{"formula": "rhombohedral Ca₃NiRhO₆", "sg": "R3̄c", "xc": "r2SCAN", "net spin moment [μ_B/atom]": 0.09}
{"formula": "tetragonal MgZnCrO₄", "sg": "P4₃22", "xc": "r2SCAN", "net spin moment [μ_B/atom]": 0.29}
{"formula": "tetragonal MnCoAl₂", "sg": "P4/mmm", "case": "under biaxial strain of -2.4% in the (110) plane", "xc": "r2SCAN", "remark": "doubtful", "net spin moment [μ_B/atom]": 0.39}
{"formula": "BiRuO3", "sg": "R3m", "xc": "PBEsol", "net spin moment [μ_B/atom]": 0.06}
{"formula": "Rb2LaV2O7", "sg": "P-1", "xc": "PBE+U", "net spin moment [μ_B/atom]": 0.08}
{"formula": "trigonal CaMn₂Sb₂", "sg": "P3̄m1", "xc": "HSEsol", "net spin moment [μ_B/atom]": 0.00}
{"formula": "tetragonal YTiSi", "sg": "P4/nmm", "xc": "PBE", "net spin moment [μ_B/atom]": 0.04}
{"formula": "Fe4RhCo3", "sg": "P4/mmm", "case": "-2.4% biaxial strain in the (001) plane", "xc": "PBEsol", "net spin moment [μ_B/atom]": 2.15}
{"formula": "Sr2CrReO6", "sg": "Fm-3m", "xc": "revTPSS", "remark": "doubtful", "net spin moment [μ_B/atom]": 0.10, "experiment": "Sr2CrReO6 (Fm-3m): saturation moment per atom = 0.129 μB (film, magnetometry)"}
{"formula": "cubic GeFe₂O₄", "sg": "Fd3̄m", "case": "under 12 GPa", "xc": "revPBE", "net spin moment [μ_B/atom]": 1.14}
{"formula": "tetragonal CoNiAl₂", "sg": "P4/mmm", "case": "under biaxial strain of -2.4% in the (110) plane", "xc": "PBE", "net spin moment [μ_B/atom]": 0.04}
{"formula": "tetragonal TiTaO₄", "sg": "P4̄m2", "xc": "rSCAN", "net spin moment [μ_B/atom]": 0.16}
{"formula": "orthorhombic LuRhCo", "sg": "Imma", "xc": "PW91", "net spin moment [μ_B/atom]": 0.20}
{"formula": "hexagonal ZrVS₄", "sg": "P6̄m2", "case": "under biaxial strain of +0.5% in the (0001) plane", "xc": "PBE", "net spin moment [μ_B/atom]": 0.13}
{"formula": "trigonal Mn₂BiCl", "sg": "P3m1", "case": "under 3 GPa", "xc": "PBEsol+U", "net spin moment [μ_B/atom]": 0.00}
{"formula": "orthorhombic NaMn₂F₇", "sg": "Cmmm", "xc": "r2SCAN", "net spin moment [μ_B/atom]": 0.00}
{"formula": "RuCo2Pt3Ni2", "sg": "P4mm", "xc": "RPBE", "net spin moment [μ_B/atom]": 0.53}
{"formula": "cubic Ni₄N", "case": "under biaxial strain of +1% in the (110) plane", "xc": "r2SCAN", "net spin moment [μ_B/atom]": 0.38}
{"formula": "tetragonal MnFe₇N₂", "sg": "P4/mmm", "xc": "RPBE", "net spin moment [μ_B/atom]": 2.11}
{"formula": "orthorhombic Au₂NiF₅", "sg": "Cmcm", "xc": "r2SCAN", "net spin moment [μ_B/atom]": 0.00}
{"formula": "YCrO3", "sg": "Pnma", "case": "spins ferromagnetic", "xc": "PBE+U", "net spin moment [μ_B/atom]": 0.60}
{"formula": "orthorhombic KTiSSe", "sg": "Pmm2", "xc": "PBEsol", "net spin moment [μ_B/atom]": 0.24}
{"formula": "L12 Fe3Pd", "sg": "Pm-3m", "xc": "PBE", "net spin moment [μ_B/atom]": 2.12}
{"formula": "triclinic Cr₈Ag₅O₁₆", "sg": "P1̄", "xc": "r2SCAN", "net spin moment [μ_B/atom]": 0.72}